{"formula": "LiCrS2", "sg": "C2/m", "case": "at 3 GPa", "expt.": "LiCrS2 (P-3m1) at ambient pressure: volume 15.57 Å³/atom (diffraction)", "xc": "DFT-PBEsol", "atomic volume [Å³ per atom]": 14.4}
{"formula": "Xe", "sg": "Im-3m", "xc": "HSE06+D3", "atomic volume [Å³ per atom]": 72.7}
{"formula": "S", "sg": "P21/c", "case": "-3.6% uniaxial strain along [001]", "expt.": "unstrained S (Fddd): volume 25.78 Å³/atom (diffraction)", "xc": "rev-vdW-DF2", "atomic volume [Å³ per atom]": 24.4}
{"formula": "Mg3Cu2Zn2P4", "sg": "P-3m1", "xc": "PET-MAD-S 1.6 (machine-learned potential)", "elastic stiffness coefficient c44 [GPa]": 13.59, "polycrystalline Poisson's ratio ν (Hill average)": 0.346, "polycrystalline P-wave velocity [km s⁻¹]": 5.422, "S-wave velocity of the polycrystalline material [km s⁻¹]": 2.629, "Debye temperature from elastic constants [K]": 347.4}
{"formula": "W2TiMoTe8", "sg": "P3m1", "case": "-0.8% uniaxial strain along [1-100]", "xc": "r²SCAN+rVV10", "average DOS within approximately ±0.4 eV of the Fermi level [states/eV per atom]": 0.238, "strain energy Es [meV per atom]": 0.603, "uniaxial normal stress (compression negative) [GPa]": -0.838}
{"formula": "Gd3SbO3", "sg": "C2/m", "expt.": "a = 13.272, b = 3.897, c = 11.878 Å (293 K, X-ray diffraction, on the paper's own axes)", "xc": "DFT-PBEsol", "remark": "not the ground state", "lattice parameter a [Å]": 13.19, "b-axis length [Å]": 3.865, "lattice parameter c [Å]": 11.77, "volumetric mass density [g/cm³]": 8.097, "nearest-neighbor distance averaged over all atoms [Å]": 2.369, "conventional-cell β [°]": 118.7}
{"formula": "SnW3S7Te", "sg": "P3m1", "xc": "rVV10", "atomic volume [Å³ per atom]": 20.6}
{"formula": "SrRuO3", "sg": "P21/m", "xc": "DFT-PBEsol", "remark": "doubtful", "static εr": 17.0}
{"formula": "Sb2Al5P4As3", "sg": "R3m", "xc": "PET-MAD-S 1.6 (machine-learned potential)", "lowest zone-center optical phonon frequency (negative if imaginary) [cm-1]": -31.23}
{"formula": "Ag2ZnCl4", "sg": "Fmm2", "xc": "CAM-B3LYP", "calculated Eg [eV]": 6.76}
{"formula": "Zr-Ti-V-Pt compound ZrTiV3Pt", "sg": "R3m", "xc": "HSE03", "average DOS within approximately ±0.2 eV of the Fermi level [states/eV per atom]": 0.681}
{"formula": "WTeO6", "sg": "P6/mmm", "case": "-1.2% biaxial strain in the (11-20) plane", "xc": "PBE0@PBE", "calculated Eg (direct) [eV]": 2.871}